Calculated properties

Q: What does PET-OMat-S (machine-learned potential) give for AuSnSb2 (space group Cmmm, orthorhombic) (at 1 GPa)?
A: The lowest optical phonon frequency at Γ (imaginary shown as negative) is 52.82 cm-1.

Task: estimate the HSE06 result for CaAg2Te2 (space group P-3m1, trigonal).
Answer: average electron effective mass 0.14 m_0

Task: estimate the PET-OMat-S (machine-learned potential) result for L12 Fe3Ga (-1% biaxial strain in the (001) plane).
Answer: volume 12 A^3/atom
Measurements on unstrained Fe3Ga (Pm-3m) find a volume of 12.67 Å³/atom (diffraction).

Task: estimate the LDA result for LaSH (space group P-6m2).
Answer: average electron effective mass 0.36 m_0

Task: estimate the PBEsol result for Rb4OSe (space group P4/mmm).
Answer: volume 33 A^3/atom

Task: estimate the r2SCAN result for KBa2BiO5 (space group Immm) (remark: without LO-TO splitting).
Answer: maximum zone-center phonon frequency (no LO-TO splitting) 558 cm-1

Q: What does HSE06 give for MgSc4C2S (space group P-6m2, hexagonal)?
A: The density of states within about 0.2 eV of the Fermi energy is 0.343 states/eV per atom.

Q: What does mBEEF give for VIrPd (space group P63/mmc, hexagonal) (on the lattice of VIrCo)?
A: The density of states within about 0.2 eV of the Fermi energy is 0.828 states/eV per atom.

Task: estimate the PET-OMat-S (machine-learned potential) result for ordered Al0.5Ga0.5N (space group R-3m, rhombohedral) (remark: without LO-TO splitting).
Answer: maximum zone-center phonon frequency (no LO-TO splitting) 660 cm-1

Q: What does r2SCAN+D3(BJ) give for K3AuO2 (space group Ibam, orthorhombic)?
A: The calculated direct gap Eg,dir is 2.601 eV.

Q: What does PET-OMat-S (machine-learned potential) give for PdMnO2 (space group R-3m, rhombohedral)?
A: The lowest optical phonon frequency at Γ (imaginary shown as negative) is -203.4 cm-1.

Task: estimate the TPSSh result for Sr2LaTaSe6 (space group R-3, rhombohedral).
Answer: calculated energy gap 1.3 eV